Calculated properties

## Ti6O11(OH)2 (space group C2/m)
r²SCAN results
E_f: -2.98 eV per atom

## Tb3Fe2Ni7 (space group R-3m)
r²SCAN results
remark: 4f moments left out
total magnetic moment per atom: 0.00 μB/atom

## Nb5S4 (space group I4/m)
r2SCAN+rVV10 results
K0: 148 GPa

## K2Sn2Se3 (space group I213)
r2SCAN+rVV10 results
E_f: -0.85 eV per atom

## silver indium telluride (AgInTe2) (space group P-4m2)
HSE results
computed minimum direct band gap: 0.69 eV
observed: AgInTe2 (I-42d): smallest direct gap = 1.12 eV (300 K, absorption)

## Ta2B (space group I4/mcm)
r²SCAN results
average volume per atom: 13.6 Å3/atom
observed: volume = 13.56 Å³/atom (diffraction)

## KPrO2(0001) (space group R-3m)
r²SCAN results
surface formation energy: 0.65 J m⁻²

## TlCuHfS3 (space group Cmcm)
r2SCAN+rVV10 results
K0: 52 GPa

## MnPd3Ge2 (space group Pnma)
r²SCAN results
average volume per atom: 15.1 Å3/atom

## ordered Mg0.5Zn0.5TiO3 (space group R3)
r2SCAN+U, scaled to measurement results
Mn²⁺ luminescence energy from r2SCAN+U: 1.71 eV

## NdMg5Sb4 (space group P-3m1)
r2SCAN+rVV10 results
crystallographic density Dx: 4.63 g cm⁻³
energy relative to competing phases: 12 meV per atom
total density of states (TDOS) at EF: 0.23 per eV per atom

## sulvanite Cu3NbTe4, gap: HSE06, wavelength: 589, thickness: 500
r2SCAN+rVV10 with independent particles and HSE06's gap, where absorption reaches 1 per μm results
remark: by direct transitions alone, 0.57 eV above the indirect gap
absorption onset (α = 1 μm⁻¹): 2.09 eV

## CdTa2O6 (space group Pbcn)
r²SCAN results
average volume per atom: 12.5 Å3/atom

## InSiS3 (space group P-31m)
G0W0 with spin-orbit coupling results
computed E_gap: 2.43 eV

## Ag8AlAs7Se16 (space group P-1), spin-restricted
r2SCANh results
computed minimum direct band gap: 1.07 eV
crystallographic density Dx: 6.14 g cm⁻³

## Ba2CrNbO6 (space group P63/mmc)
PBEsol+U, on the structure from r2SCAN results
ε∞: 5.82